Calculated properties

r2SCAN meta-GGA run on AuVS2 (#166), no spin finished: shear modulus of elasticity = 48.8 GPa, modulus of elasticity = 127 GPa
DD-r2SCANH with spin-orbit coupling run on K2NiF4-type Cs2CdCl4 (I4/mmm) finished: difference between the lowest direct and fundamental band gaps (E_dir − Eg) in DD-r2SCANH = 0.47 eV
r2SCAN meta-GGA run on Mg5PbBi2 (#160) finished: mass density = 5.49 g/cm3, energy relative to the most stable decomposition products = 56 meV atom⁻¹, cohesive energy Ec = 2.20 eV atom⁻¹, density of states at the Fermi energy = 0.06 per eV per atom
HSE06 hybrid DFT run on NaCaLa2Sb3 (Cc) finished: theoretical smallest direct gap = 0.80 eV
r2SCAN+rVV10 run on LaYbAs (P4/nmm) finished: total magnetic moment per atom = 0.43 μB/atom
r2SCAN meta-GGA run on Mn3Ni2Al (#123) finished: heat of formation = -0.31 eV atom⁻¹
r2SCAN+rVV10 run on KIn4 (#139) finished: heat of formation = -0.24 eV atom⁻¹
r2SCAN meta-GGA run on BaCu2S2 (P-3m1) finished: V/N = 20.1 Å3/atom [experiment: BaCu2S2 (Pnma): volume = 19.51 Å³/atom (diffraction)]